DFT results

Within SCAN+rVV10, C4H6N4O4 (space group R-3) (at 6 GPa) is found to have a volume of 7.4 Å³/atom. As measured, C4H6N4O4 (R-3) at ambient pressure has a volume of 9.41 Å³/atom (293 K, diffraction).
Within MS-PBEl, HgSiSe (space group P3m1) (at 1 GPa) is found to have a volume of 22.1 Å³/atom.
ordered Cs0.5K0.5NaTe (space group P21/m) was studied in MACE-MPA-0 (machine-learned potential), where its volume equals 38.2 Å³/atom.
C3H20N4Se10 (space group Fmm2) was studied in SevenNet-l3i5+D3(BJ) (machine-learned potential) (remark: doubtful: it relaxed to a cell whose proportions differ from the given one's by over 8%), where its volume equals 15.4 Å³/atom.
Na2BiSbO4 (space group C2) was studied in LDA, where its volume equals 14.5 Å³/atom.
C4H12Br4CuN2 (space group C2/c) (at 3 GPa) was studied in r2SCAN+D4, where its volume equals 10.6 Å³/atom.
Within MS0, GaAl5As4Sb2 (space group P3m1) is found to have a volume of 25.2 Å³/atom.
Within WC, FePt2Ga (space group I4/mmm) (+2% strain applied along the [001] axis) is found to have a volume of 14.2 Å³/atom.
Mg2AlSbN4 (space group Pmn21) was studied in SevenNet-l3i5+D3(BJ) (machine-learned potential), where its volume equals 12.5 Å³/atom.
In4CuO7 (space group C2/m) was studied in HSE, where its volume equals 13.7 Å³/atom.
Within PET-OMat-S (machine-learned potential), anatase titanium dioxide (space group I41/amd) (+2% (001) biaxial strain) is found to have a volume of 11.9 Å³/atom. In experiments on unstrained TiO2 (I41/amd), the volume is 12.01 Å³/atom (diffraction).
ZnSc2GeO6 (space group P-3m1) was studied in SevenNet-l3i5+D3(BJ) (machine-learned potential), where its volume equals 12.1 Å³/atom.
C8H2I4O4 (space group C2/m) (at 4.5 GPa) was studied in PET-MAD-S 1.6+D3(BJ) (machine-learned potential), where its volume equals 15.1 Å³/atom.
ordered Cd0.75Hg0.25Te (space group Fmm2) (+0.75% strain applied along the [110] axis) was studied in PET-OMat-S (machine-learned potential), where its volume equals 36.6 Å³/atom.
Bi4P2Se3 (space group P-3m1) was studied in r2SCAN+D3(BJ), where its volume equals 27.0 Å³/atom.
1T-PtSe2 (space group P-3m1) (+0.5% uniaxial strain along [11-20]) was studied in rev-vdW-DF2, where its volume equals 20.6 Å³/atom. In experiments on unstrained PtSe2 (P-3m1), the volume is 20.18 Å³/atom (diffraction).
Within BEEF-vdW, Ga5NAs3P (space group R3m) is found to have a volume of 21.1 Å³/atom.
Ta2SnSe4 (space group Imm2) was studied in PET-OMat-S (machine-learned potential), where its volume equals 24.3 Å³/atom.
PbSn4HgSe6 (space group P2/m) was studied in PET-OMat-S (machine-learned potential), where its volume equals 27.7 Å³/atom.
CsGeO6Cl (space group P312) (-1.6% strain applied along the [11-20] axis) was studied in r²SCAN, where its volume equals 14.7 Å³/atom.
Within r²SCAN, ordered AlP0.4As0.2Sb0.4 (space group Imm2) (at 6 GPa) is found to have a volume of 22.6 Å³/atom.
Within GGA-PBEsol, SbGa2NAs2 (space group Imm2) is found to have a volume of 20.6 Å³/atom.
Ag2CuPO4 (space group P1) (-1.6% uniaxial strain along [001]) was studied in GGA-PBEsol, where its volume equals 12.4 Å³/atom.
Al6N2P3As (space group P3m1) (+2% (0001) biaxial strain) was studied in PET-OMat-S (machine-learned potential), where its volume equals 18.1 Å³/atom.
Within GGA-PBEsol, ordered Ta1.5Nb0.5WAg (space group Pmm2) (at 12 GPa) is found to have a volume of 16.1 Å³/atom.
Within GGA-PBEsol, Au3VS3Te (space group R3m) is found to have a volume of 24.8 Å³/atom.
Within GGA-PBEsol, TiNiAl6 (space group C2/m) (at 2.5 GPa) is found to have a volume of 14.5 Å³/atom.
ordered Zn0.5Hg0.5S0.25Te0.75 (space group R3m) was studied in GGA-PBEsol, where its volume equals 28.8 Å³/atom.
Within GGA-PBEsol, ordered Ga2SiTe0.5Se0.5 (space group I-4) (at 1 GPa) is found to have a volume of 24.2 Å³/atom.
NpCuSe2 (space group P21/c) was studied in PET-OMat-S (machine-learned potential), where its volume equals 21.8 Å³/atom. When NpCuSe2 (P21/c) is measured, the volume is 21.90 Å³/atom (100 K, diffraction).
ordered Ti4Si0.5Ge0.5C2S (space group Imm2) (at 4 GPa) was studied in GGA-PBEsol, where its volume equals 12.2 Å³/atom.
Within PET-OMat-S (machine-learned potential), MnFe3Ni12 (space group P4/mmm) is found to have a volume of 11.1 Å³/atom.